Computed values

PBEsol+D3(BJ) predicts that hexagonal SrInSn in #194 (remark: doubtful: it includes the strain energy of another functional's geometry) has a formation energy of -0.57 eV/atom.
HSE06 predicts that zinc-blende CdTe (+1% uniaxial strain along [111], other dimensions held) has a theoretical band gap of 1.35 eV. When unstrained CdTe (F-43m) is measured, the band gap is 1.45 eV (298 K).
PBEsol gives rhombohedral ordered Al$_{1.5}$Ga$_{0.5}$O$_3$ in #148 (R-3 order with 29% unlike pairs) a density of 4.626 g/cm³, a mean distance to the nearest neighbour of 1.869 Å, a lattice constant a of 4.830 Å and a lattice constant c of 26.29 Å.
PBE gives rhombohedral InGa$_2$N$_3$ in #146 (-1.2% biaxial strain in the (0001) plane) a mean electron effective mass of 0.09 m_e.
r²SCAN predicts that cubic PbSi in #221 has a density of states within about 0.2 eV of the Fermi level of 0.583 states/eV per atom and a mean Fermi velocity of 12.55 10⁵ m/s.
PBE predicts that trigonal B$_2$NP in #156 (remark: doubtful) has a static dielectric constant of 9.8.
SCAN gives monoclinic InGaAsP in #8 (-3% biaxial strain in the (010) plane, other dimensions held) a mean electron effective mass of 0.09 m_e.
PBE+D3(BJ) predicts that rhombohedral GaAlO$_3$ in #161 has a volume of 9.2 Å³/atom.
PBE predicts that monoclinic TiSi$_3$O$_8$ in #12 has a mean distance from the Ti site to its 6 nearest neighbours of 1.942 Å.
PET-OMat-S (machine-learned potential) predicts that hexagonal BaZrNi$_{10}$ in #191 has a lowest optical phonon at the zone centre (negative if imaginary) of 77.11 cm⁻¹.
r²SCAN gives δ-TiN a volume of 9.5 Å³/atom. Experiment gives it a volume of 9.51 Å³/atom (diffraction).
PBE gives orthorhombic Cd$_7$S$_3$Se$_2$Te$_2$ in #44 a hole mass (harmonic mean over directions) of 0.158 m_e.